{"compound": "hexagonal MoReTe4", "space_group": "P-6m2", "method": "DFT-r2SCAN", "N(EF) [states/eV per atom]": 0.360, "spin polarization near the Fermi level [%]": 81.30, "largest local spin magnetic moment μ_spin [Bohr magnetons]": 0.849}
{"compound": "orthorhombic TiGe2", "space_group": "Immm", "system": "fixed TiSi2 cell", "method": "RPBE", "N(EF) [states/eV per atom]": 0.479, "Fermi velocity averaged over the Fermi surface [10⁵ m/s]": 6.339}
{"compound": "HfTa2", "space_group": "Fd-3m", "method": "revPBE", "remark": "doubtful", "N(EF) [states/eV per atom]": 2.470}
{"compound": "ThCr2Si2-type BaPd2As2", "method": "DFT-PBE", "N(EF) [states/eV per atom]": 0.431}
{"compound": "hexagonal HfMoSe4", "space_group": "P-6m2", "system": "P = 6 GPa", "method": "DFT-PBE", "N(EF) [states/eV per atom]": 0.228}
{"compound": "cubic Mg3ScAg4", "space_group": "Im-3m", "method": "vdW-DF2", "N(EF) [states/eV per atom]": 0.673}
{"compound": "hexagonal HfN", "space_group": "P6_3/mmc", "system": "ε_biax = +1% in the (0001) plane", "method": "DFT-PBE", "N(EF) [states/eV per atom]": 0.274, "E(ε) − E(0) [meV/atom]": 4.230, "avg. in-plane stress (+ = tension) [GPa]": 6.000}
{"compound": "rhombohedral TlAl7", "space_group": "R-3m", "method": "PBE+D3", "N(EF) [states/eV per atom]": 0.427}
{"compound": "monoclinic TaPtS4", "space_group": "P2/m", "system": "fixed VPtS4 cell", "method": "DFT-PBE", "N(EF) [states/eV per atom]": 0.689}
{"compound": "hexagonal LaAgO2", "space_group": "P-6m2", "system": "ε_biax = -3% in the (0001) plane", "method": "DFT-PBE", "N(EF) [states/eV per atom]": 0.024, "E(ε) − E(0) [meV/atom]": 15.70, "avg. in-plane stress (+ = tension) [GPa]": -4.882}
{"compound": "TaSe2", "system": "sheet, on the lattice of TaS2", "method": "DFT (LDA)", "N(EF) [states/eV per atom]": 0.731}
{"compound": "rock-salt ZrC", "measured": "shear modulus 163.5 GPa (isotropic average), Young's modulus 400 GPa (B1), C11 470 GPa (rock salt (B1)), C12 98.7 GPa (cubic, single crystal, 298 K), C44 160 GPa (roughly, at room temperature, from phonon dispersion curves)", "method": "r²SCAN+rVV10", "N(EF) [states/eV per atom]": 0.135, "modulus of rigidity (Hill average) [GPa]": 174.1, "modulus of elasticity (Hill average) [GPa]": 418.6, "elastic stiffness constant C11 [GPa]": 485.1, "elastic stiffness constant C12 [GPa]": 108.6, "elastic stiffness constant C44 [GPa]": 165.3}
{"compound": "cubic SnGe", "space_group": "F-43m", "method": "DFT-r2SCAN", "N(EF) [states/eV per atom]": 0.003}
{"compound": "Co2ZrSn2", "space_group": "I4/mmm", "method": "AM05", "N(EF) [states/eV per atom]": 0.748}
{"compound": "tetragonal ScCd4", "space_group": "I4/m", "method": "DFT-r2SCAN", "N(EF) [states/eV per atom]": 0.469}
{"compound": "tetragonal PbCdO2", "space_group": "P4/mmm", "method": "DFT-PBE", "N(EF) [states/eV per atom]": 0.092}
{"compound": "orthorhombic AuHgPb8", "space_group": "C222", "method": "DFT-r2SCAN", "remark": "doubtful", "N(EF) [states/eV per atom]": 0.412}
{"compound": "orthorhombic TiVSi2", "space_group": "Cmmm", "system": "P = 4 GPa", "method": "DFT-PBE", "N(EF) [states/eV per atom]": 0.642}
{"compound": "monoclinic RuRh", "space_group": "P2/m", "method": "DFT-PBE", "N(EF) [states/eV per atom]": 1.091}
{"compound": "hexagonal PdNiSi", "space_group": "P6_3/mmc", "method": "rSCAN", "N(EF) [states/eV per atom]": 0.479}
{"compound": "orthorhombic HfZrN", "space_group": "Cmmm", "system": "P = 16 GPa", "method": "LAK", "N(EF) [states/eV per atom]": 0.379}
{"compound": "orthorhombic La3CeO4", "space_group": "Amm2", "system": "P = 15 GPa", "method": "PBE+D3(BJ)+U", "N(EF) [states/eV per atom]": 0.868, "spin polarization near the Fermi level [%]": 26.61, "largest local spin magnetic moment μ_spin [Bohr magnetons]": 0.981}
{"compound": "MoSiC2", "space_group": "P63mc", "system": "at 6 GPa", "method": "DFT-r2SCAN", "N(EF) [states/eV per atom]": 0.300}
{"compound": "layered LiTiO2", "space_group": "R-3m", "system": "uniaxial [1-100] strain of +1.6%", "method": "DFT-PBEsol", "N(EF) [states/eV per atom]": 0.398, "Fermi velocity averaged over the Fermi surface [10⁵ m/s]": 4.299, "E(ε) − E(0) [meV/atom]": 1.966, "uniaxial stress (tension positive) [GPa]": 4.553}
{"compound": "orthorhombic Fe2Ag3Cu2Ga", "space_group": "Pmmm", "method": "DFT-PBE", "N(EF) [states/eV per atom]": 1.091, "spin polarization near the Fermi level [%]": -68.90, "largest local spin magnetic moment μ_spin [Bohr magnetons]": 2.660}
{"compound": "orthorhombic AsNbSe4", "space_group": "Cmmm", "system": "fixed SbNbSe4 cell", "method": "RPBE", "N(EF) [states/eV per atom]": 0.281}
{"compound": "hexagonal BaAu5", "space_group": "P6/mmm", "method": "DFT-r2SCAN", "N(EF) [states/eV per atom]": 0.516}
{"compound": "monoclinic Pt4GeSi3", "space_group": "Pm", "system": "P = 16 GPa", "method": "DFT-PBE", "N(EF) [states/eV per atom]": 0.217}
{"compound": "rhombohedral TiTaC2", "space_group": "R-3m", "method": "DFT (LDA)", "N(EF) [states/eV per atom]": 0.298, "Fermi velocity averaged over the Fermi surface [10⁵ m/s]": 7.263}
{"compound": "orthorhombic Nb2SC", "space_group": "Imm2", "method": "DFT-PBEsol", "N(EF) [states/eV per atom]": 0.209, "Fermi velocity averaged over the Fermi surface [10⁵ m/s]": 3.272}
{"compound": "TaNbN2", "space_group": "P-6m2", "system": "at 12 GPa", "method": "DFT-PBEsol", "N(EF) [states/eV per atom]": 0.178, "Fermi velocity averaged over the Fermi surface [10⁵ m/s]": 4.910}
{"compound": "Ti2Fe4SnC", "space_group": "P4/mmm", "system": "-3.6% biaxial strain in the (100) plane, other dimensions held", "method": "DFT-r2SCAN", "N(EF) [states/eV per atom]": 0.049, "E(ε) − E(0) [meV/atom]": 55.08, "avg. in-plane stress (+ = tension) [GPa]": -23.12}